Simulation summary

| compound | symmetry | experiment | theory | atomic volume [A^3/atom] |
|---|---|---|---|---|
| MgF2 | P-3m1 | MgF2 (P42/mnm): volume 10.73 Å³/atom (diffraction) | PBE+D3(BJ) | 12.2 |